{"formula": "YFe₂Ge₂", "sg": "I4/mmm", "xc": "PBEsol", "bulk modulus [GPa]": 135}
{"formula": "Pt₂ZnAl", "sg": "I4/mmm", "xc": "r2SCAN", "bulk modulus [GPa]": 205}
{"formula": "BaB₅O₄", "sg": "Pmn2₁", "xc": "r2SCAN", "bulk modulus [GPa]": 149}
{"formula": "Ti₇CrGa₄", "sg": "P6₃/mmc", "xc": "r2SCAN", "bulk modulus [GPa]": 118}
{"formula": "Na₂Hf₄V₃N₉", "sg": "C2/m", "xc": "r2SCAN", "bulk modulus [GPa]": 197}
{"formula": "zinc blende BN", "xc": "PBEsol", "bulk modulus [GPa]": 386, "experimental value": "bulk modulus 377 GPa (synchrotron powder diffraction in a diamond anvil cell to 66 GPa)"}
{"formula": "Sc2V2SnGe", "sg": "I4mm", "xc": "r2SCAN", "bulk modulus [GPa]": 89}
{"formula": "SrRhAs", "sg": "P2₁3", "case": "spin-unpolarized", "xc": "r2SCAN+rVV10", "bulk modulus [GPa]": 86}